Rb3NbSeTe3 (R3m) was studied in DD-PBE0, where its calculated minimum direct band gap equals 2.341 eV. Al2GeSe (I-42d) (-2.4% biaxial strain in the (001) plane) was studied in optB88-vdW (remark: doubtful), where its electron effective mass equals 0.36 mₑ. Bi1 P1 Se5 Sn2 (Cmc2₁) was studied in PET-OMAD-S (machine-learned potential), where its min. optical phonon freq. at Γ (imag. as negative) equals -101.3 cm⁻¹. Ga2AlP2As (I4/mmm) was studied in BEEF-vdW, where its DOS near EF (about ±0.2 eV) equals 0.517 states/eV per atom. Within DFT-r2SCAN, O1 S2 Sc2 (P4/nmm) (under biaxial strain of +1.2% in the (001) plane) is found to have an average volume per atom of 17.5 Å3/atom. Bi5 S5 Sn1 (C2/m) was studied in r2SCAN+SOC, where its DOS near EF (about ±0.4 eV) equals 0.311 states/eV per atom. Within DFT-PBEsol, Ba1 Ir1 P2 Rh1 (I4̄m2) is found to have a DOS near EF (about ±0.2 eV) of 0.522 states/eV per atom, a Hill shear modulus of 56.35 GPa, an isotropic Young's modulus in the Voigt–Reuss–Hill (VRH) scheme of 143.5 GPa, a c11 of 227.8 GPa, a c12 of 103.1 GPa and a c13 of 56.08 GPa. Within rVV10, Fe1 Ni3 (I4/mmm) (with the lattice vectors of Ni₃Sn) is found to have a DOS near EF (about ±0.2 eV) of 1.142 states/eV per atom, a mean carrier speed at the Fermi energy of 2.210 10⁵ m/s, an electron spin polarization in an energy window around EF of -69.41 % and a maximum atom-resolved spin moment of 2.917 μ_B. When unstrained Fe1 Ni3 (Pm-3m) is measured, the ordered moment is 2.75 μB (for Fe, neutron diffraction). Within HSEsol, elpasolite Cs₂KCrF₆ is found to have a magnetic moment of 0.30 Bohr magnetons per atom. Ag4 Lu1 (I4/m) was studied in DFT-r2SCAN, where its DOS near EF (about ±0.2 eV) equals 0.308 states/eV per atom, its Hill shear modulus equals 33.83 GPa, its isotropic Young's modulus in the Voigt–Reuss–Hill (VRH) scheme equals 91.00 GPa, its c11 equals 128.6 GPa, its c12 equals 75.51 GPa and its c13 equals 88.74 GPa. As1 Cr1 Pd5 (P4/mmm) was studied in DFT-r2SCAN (remark: not the ground state), where its magnetic moment equals 0.50 Bohr magnetons per atom. Within vdW-DF-cx, ordered Zr₀.₇₅Ti₀.₂₅O₂ (P4̄3m) (pressure: 5 GPa) is found to have a calculated minimum direct band gap of 3.510 eV. FeIr2Al3 (P4/mmm) was studied in RPA@r2SCAN (remark: doubtful: it includes the strain energy of another functional's geometry), where its heat of formation equals -0.77 eV per atom. In2 Ir1 (Fm3̄m) was studied in BLYP, where its heat of formation equals -0.23 eV per atom. Cd3 Mg1 S2 Se2 (R3m) was studied in DFT-r2SCAN, where its harmonic mean of the directional hole effective masses equals 0.564 mₑ. Ca2 La1 Nb1 O6 (C2/m) (with the lattice vectors of Sr₂LaNbO₆) was studied in DFT-HSE06, where its mean nearest-neighbour distance equals 2.137 Å and its average Ca-site bond length (5 nearest neighbors) equals 2.458 Å.